Simulation summary

1. trigonal Te (P3121), +1% uniaxial strain along [1-100]: LDA volume per atom 31.5 Å³ per atom [experiment: unstrained Te (P3121): volume = 33.99 Å³/atom (diffraction)]
2. wurtzite AlSb, +2.4% (11-20) biaxial strain, out-of-plane dimension fixed: HSE06@PBE computed minimum direct band gap 1.378 eV [experiment: unstrained AlSb (F-43m): smallest direct gap = 2.3 eV]
3. Pb2GaVO6 (P4/mmm): PBEsol (remark: doubtful: the k-mesh, or the interpolation on it, may be too coarse) mean density of states in a window of roughly ±0.2 eV centred on E_F 0.062 states/eV per atom
4. β-InSe, under 0.5 GPa pressure: HSE06 computed minimum direct band gap 1.046 eV [experiment: InSe (P63/mmc): band gap = 1.34 eV (as the energy of the lowest free exciton, at 17 K, by optical absorption, on a single crystal)]